{"compound": "ZnGeCl6", "system": "atomically thin sheet, in the ZnGeBr6 lattice", "method": "PBE0@PBE", "calculated min. direct gap [eV]": 4.448}
{"compound": "SnSiO4", "space_group": "Pmma", "system": "on the lattice of GeSiO4", "method": "PBE0@PBE", "calculated min. direct gap [eV]": 6.437}
{"compound": "cubic SrF2", "space_group": "Fm-3m", "system": "at 6 GPa", "method": "hybrid DFT (HSE06)", "calculated min. direct gap [eV]": 9.370}
{"compound": "silver orthophosphate", "space_group": "P-43n", "method": "DFT (PBEsol)", "remark": "doubtful: the gap is so narrow that the bands may be crossed or inverted", "calculated min. direct gap [eV]": 0.166}
{"compound": "tantalum vanadium oxide (TaVO5)", "space_group": "Pmn2_1", "system": "(100) plane strained biaxially by -1.5%", "method": "AM05", "calculated min. direct gap [eV]": 1.797}
{"compound": "thortveitite (scandium disilicate)", "space_group": "C2/m", "method": "HSEsol", "calculated min. direct gap [eV]": 6.436}
{"compound": "Mo2SSe3", "space_group": "P3m1", "method": "DFT (r2SCAN)", "calculated min. direct gap [eV]": 1.300}
{"compound": "W2SSe3", "system": "atomically thin sheet", "method": "SCAN", "calculated min. direct gap [eV]": 1.672}
{"compound": "w-BN", "space_group": "P63mc", "method": "WC", "calculated min. direct gap [eV]": 8.239, "expt.": "BN (hexagonal (h-BN), P63/mmc): smallest direct gap = 6.4 eV (film, 300 K, photocurrent spectroscopy)"}
{"compound": "LaYO3", "space_group": "P3m1", "system": "at 10 GPa", "method": "hybrid DFT (HSE06)", "calculated min. direct gap [eV]": 5.899}
{"compound": "Al2Ga4P3Sb3", "space_group": "P-4m2", "system": "uniaxial [110] strain of -1.2%", "method": "DFT (PBE)", "calculated min. direct gap [eV]": 0.234}
{"compound": "cubic perovskite MgAgF3", "space_group": "Pm-3m", "method": "GW (G0W0 from PBE)", "calculated min. direct gap [eV]": 5.778}
{"compound": "BaSrHfTiO6", "space_group": "Pmmm", "system": "+2% biaxial strain in the (100) plane, other dimensions held", "method": "HSE03", "calculated min. direct gap [eV]": 3.678}
{"compound": "SiGe2N4", "space_group": "I-42d", "system": "(001) plane strained biaxially by -1.5%", "method": "DFT (PBEsol)", "calculated min. direct gap [eV]": 2.882}
{"compound": "Sb4S4BrI3", "space_group": "Pm", "system": "uniaxial [001] strain of -0.5%", "method": "PBE+D3(BJ)", "calculated min. direct gap [eV]": 1.488}
{"compound": "10H-SiC", "space_group": "P3m1", "method": "HSE06@PBE", "calculated min. direct gap [eV]": 4.166, "expt.": "SiC (3C, F-43m): smallest direct gap = 5.8 eV (X5v-X1c critical point transition, assigned with band calculation, reflectivity)"}
{"compound": "Ga4PAs3", "space_group": "Amm2", "method": "PBE0@PBE", "calculated min. direct gap [eV]": 2.249, "expt.": "Ga4PAs3 (alloy, F-43m): band gap = 1.72 eV (film, photoluminescence)"}
{"compound": "Be2RbBO3F2", "space_group": "R32", "system": "-3% axial strain along [0001] at fixed cross-section", "method": "mBJ", "calculated min. direct gap [eV]": 9.922, "expt.": "unstrained Be2RbBO3F2 (R32): optical gap = 8.18 eV (UV absorption edge)"}
{"compound": "Pb2GeSiO8", "space_group": "C2/m", "system": "in the Sn2GeSiO8 lattice", "method": "mBJ", "calculated min. direct gap [eV]": 2.328}
{"compound": "boron arsenide", "space_group": "P6_3/mmc", "system": "(0001) biaxial strain, ε_∥ = +3%, ε_⊥ = 0", "method": "r²SCAN+rVV10", "remark": "doubtful: the gap is so narrow that the bands may be crossed or inverted", "calculated min. direct gap [eV]": 0.239, "expt.": "unstrained BAs (zinc blende, F-43m): smallest direct gap = 4.12 eV (300 K, spectroscopic ellipsometry)"}
{"compound": "lead hafnium titanium oxide (Pb2HfTiO6)", "space_group": "R3m", "method": "hybrid DFT (HSE06)", "calculated min. direct gap [eV]": 3.896}
{"compound": "rubidium aluminate", "space_group": "Fd-3m", "method": "HSE06@PBE", "calculated min. direct gap [eV]": 5.108}
{"compound": "barium bismuth oxide (Ba2Bi2O5)", "space_group": "P2_1/c", "system": "(001) plane strained biaxially by -2.4%", "method": "mBJ", "calculated min. direct gap [eV]": 2.932}
{"compound": "magnesium fluoride", "space_group": "Imma", "method": "DFT (PBEsol)", "calculated min. direct gap [eV]": 6.613, "expt.": "MgF2 (P42/mnm): optical gap = 11.8 eV (single crystal, approximate one-photon absorption edge)"}